According to MS-B86bl, LiTaN2 (space group #122) (remark: doubtful) has a hole effective mass (harmonic mean over directions) of 1.507 m₀. According to PBEsol0+SOC, Mg2AsP7 (space group #1) (-2% biaxial strain parallel to (001)) has a cell volume per atom of 19.1 Å³ per atom. At the DFT-PBEsol level, GeSe2 (space group I-42d) shows a calculated E_g^dir of 1.620 eV. Experiment gives GeSe2 (P21/c) a band gap of 2.5 eV (crystalline). According to DFT-PBEsol, Sr2Ru4Si2AsP (space group #38) (remark: without LO-TO splitting) has a highest optical phonon frequency at Γ of 398 cm-1. According to DFT (r2SCAN), Ba2Au (space group Amm2) has a unit cell dimension a of 5.072 Å, a unit cell dimension b of 4.315 Å, a lattice constant c of 12.20 Å, a volumetric mass density of 5.868 g/cm3 and an average nearest-neighbor distance of 3.377 Å. According to hybrid DFT (HSE06), Sc4CN (space group #10) has a calculated VBM–CBM gap of 0.00 eV. According to BEEF-vdW, A-type Y2O3 (space group P-3m1) (+2.25% uniaxial strain along [1-100]) has a cell volume per atom of 14.0 Å³ per atom. When unstrained Y2O3 (Ia-3) is measured, the volume is 14.87 Å³/atom (diffraction). According to DFT-PBEsol, bismuth niobate (space group #36) (remark: doubtful) has an effective mass of electrons of 0.78 m₀. According to DFT (r2SCAN), ZrNb2W3 (space group #123) (cell parameters taken from MoNb2W3) has a calculated VBM–CBM gap of 0.00 eV. According to DFT (r2SCAN), GaB2NP2 (space group #156) (cell parameters taken from GaB2NAs2) has an average nearest-neighbor distance of 1.889 Å and a mean first-shell distance ⟨R⟩ for the P site of 2.044 Å. According to PET-OMAD-S (machine-learned potential), titanium monosilicide (space group #63) (remark: without LO-TO splitting) has a highest optical phonon frequency at Γ of 456 cm-1. At the optPBE-vdW level, Ta3RuCN3 (space group Pm) shows a D(E) averaged from about 0.2 eV below to about 0.2 eV above E_F of 0.225 states/eV per atom.